DFT results

crystal & space group & case & functional & remark & result & observed \\
\hline
tetragonal Ni2PtPdGe2 & P4mm & - & LDA & doubtful: it includes the strain energy of another functional's geometry & ΔHf -0.5 eV/atom & - \\
Cu2InGaTe4 & I-4 & +1.5% biaxial strain in the (110) plane & r²SCAN & without LO-TO splitting & highest Γ-point phonon frequency 191 1/cm & - \\
Mo4ZnC2P & P-6m2 & - & GGA-PBEsol & - & electrical resistivity at 300 K 38 micro-ohm cm & - \\
trigonal ordered Hf0.5Ti0.5SeTe & P-3m1 & uniaxial [11-20] strain of +1.5% & r2SCAN+rVV10 & - & near-Fermi-level density of states (DOS, window half-width ≈ 0.2 eV) 0.407 states/eV per atom; elastic strain energy 1.704 meV atom⁻¹; uniaxial stress σ (positive in tension) 1.401 GPa & - \\
WIr2 & Cmcm & - & r²SCAN & - & volume per atom 15 Å3/atom & - \\
trigonal scandium(III) telluride & P-3m1 & - & r2SCAN+D3(BJ) & - & volume per atom 30 Å3/atom & Sc2Te3 (Fddd): volume = 29.41 Å³/atom (298 K, diffraction) \\
Mg2GeSiAs4 & I-4 & - & LAK & - & calculated min. direct gap 1.781 eV & - \\
monoclinic ordered Sn0.125Si0.375Ge0.5 & Pm & - & GFN1-xTB (tight binding) & - & ω_max(Γ) of the simulation cell 442.0 1/cm; energy relative to the composition-weighted average of SnGe and SiGe in their Pmna forms 6.863 meV atom⁻¹ & - \\